Calculated properties

formula & space group & system & functional & remark & result & experiment \\
\hline
tetragonal Ca$_{4}$PtBiO & No. 107 & - & hybrid DFT (HSE06) & - & D(E) averaged from about 0.4 eV below to about 0.4 eV above E$_{F}$ 0.271 states/eV per atom & - \\
(11$\bar{2}$0)-oriented rhombohedral SrLa$_{2}$P surface & No. 160 & 8.1 Å thick film & hybrid DFT (HSE06) & - & computed energy band gap 0.00 eV & - \\
rhombohedral CdIn$_{4}$Sb$_{4}$S & No. 160 & - & DFT (r2SCAN) & - & volume per atom 33.4 Å^3/atom & - \\
RuRh4Pt7 & P-3m1 & - & DFT (r2SCAN) & - & D(E) averaged from about 0.4 eV below to about 0.4 eV above E$_{F}$ 1.464 states/eV per atom & - \\
trigonal dimolybdenum carbide & No. 162 & Ag atom occupying a Mo lattice site (Ag$_\text{Mo}$), on 1 of 18 sublattice sites & r²SCAN+SOC & - & D(E) averaged from about 0.4 eV below to about 0.4 eV above E$_{F}$ 0.554 states/eV per atom & - \\
(010)-oriented monoclinic PbCd$_{3}$S$_{4}$ surface & No. 8 & 8.4 Å thick film & DFT (LDA) & - & VBM depth below vacuum 5.39 eV & - \\
WGeAs & C2/m & neutral Ge vacancy, 36-atom cell & DFT (r2SCAN) & doubtful: the moment doesn't fit the electron count, so bands are partly filled on this k-mesh & total spin moment m$_{s}$ of the cell 1.124 Bohr magnetons; largest on-site spin moment 0.431 Bohr magnetons & - \\
monoclinic GaAl$_{2}$P$_{2}$Sb & No. 8 & neutral antisite P on the Sb sublattice (P$_\text{Sb}$), relative to the pure elements, supercell of 54 atoms & DFT (r2SCAN) & - & E$_{form}$ -0.82 eV & - \\
cubic Mg$_{2}$LaAg & No. 216 & Zn atom occupying a Mg lattice site (Zn$_\text{Mg}$) (next to 4 Ag and 4 Mg), on 1 of 16 sublattice sites & hybrid DFT (HSE06) & - & ΔE$_{sub}$ 0.25 eV & - \\
tetragonal Ru$_{2}$Ir$_{3}$Zn & No. 123 & - & DFT (LDA) & - & D(E) averaged from about 0.2 eV below to about 0.2 eV above E$_{F}$ 0.734 states/eV per atom & - \\
rhombohedral SnSi$_{6}$C$_{7}$ & No. 146 & - & DFT (PBEsol) & - & ΔH$_{f}$ -0.10 eV/atom & - \\
monoclinic SbTeSe & No. 12 & - & mTASK & - & electron effective mass 0.26 m0 & - \\
MgGeP2 & I-42d & F substituting for P, 1 in 20 & DFT (r2SCAN) & - & computed maximum gap around the Fermi energy 0.937 eV; computed energy of the lowest unoccupied state relative to the highest occupied state 0.937 eV & undoped MgGeP2 (sphalerite, F-43m): band gap = 2.0 eV \\
Ti5Te4 & I4/m & - & r²SCAN+rVV10 & - & D(E) averaged from about 0.4 eV below to about 0.4 eV above E$_{F}$ 0.849 states/eV per atom & - \\
Mo3VSeTe7 & P3m1 & neutral V-on-Te antisite (site 5 of 7), 36-atom cell & r²SCAN+rVV10 & doubtful & total spin moment m$_{s}$ of the cell 2.014 Bohr magnetons; largest on-site spin moment 2.600 Bohr magnetons & - \\
tetragonal Rb$_{2}$MnF$_{5}$ & No. 123 & - & B3PW91 & not the ground state & largest on-site spin moment 3.747 Bohr magnetons & ordered moment = 3.3 μB (for Mn, neutron powder diffraction) \\
tetragonal V$_{5}$S$_{4}$ & No. 87 & Na atom occupying a vanadium lattice site (Na$_\text{V}$) (7-fold site), on 1 of 15 sublattice sites & PET-MAD-S 1.6 (machine-learned potential) & - & ΔE$_{sub}$ 1.10 eV & - \\
trigonal Mg$_{3}$Cd$_{3}$Se$_{5}$Te & No. 156 & P atom occupying a Se lattice site (P$_\text{Se}$) (site 5 of 5), on 1 of 20 sublattice sites & r²SCAN+D4 & doubtful: the moment doesn't fit the electron count, so bands are partly filled on this k-mesh & computed maximum gap around the Fermi energy 1.358 eV; computed energy of the lowest unoccupied state relative to the highest occupied state 0.000 eV & - \\
(0001)-oriented trigonal Mn$_{2}$Ga$_{2}$Sn surface & No. 164 & 5.0 Å thick film & DFT (PBEsol) & - & magnetic moment 1.43 μ_B/atom & - \\
tetragonal La$_{2}$Ir$_{4}$InGa$_{3}$ & No. 115 & Ru atom occupying an Ir lattice site (Ru$_\text{Ir}$) (site 1 of 3), with 5% ruthenium & DFT (PBEsol) & - & D(E) averaged from about 0.4 eV below to about 0.4 eV above E$_{F}$ 0.489 states/eV per atom & - \\
tetragonal Ru$_{2}$NiCu & No. 123 & - & DFT (r2SCAN) & - & ΔH$_{f}$ 0.27 eV/atom & - \\
Rh2Zn4GeSi & P-6m2 & - & DFT (r2SCAN) & - & unit-cell parameter a 4.082 Å; lattice parameter c 8.205 Å & - \\
triclinic Ga$_{6}$Al$_{2}$P$_{7}$Sb & No. 1 & Zn atom occupying an Al lattice site (Zn$_\text{Al}$) (next to 2 P and 2 Sb), on 1 of 4 sublattice sites & r²SCAN+D4 & - & computed energy of the lowest unoccupied state relative to the highest occupied state 0.000 eV & - \\
Ta4W & I4/m & - & hybrid DFT (HSE06) & - & D(E) averaged from about 0.2 eV below to about 0.2 eV above E$_{F}$ 0.820 states/eV per atom & - \\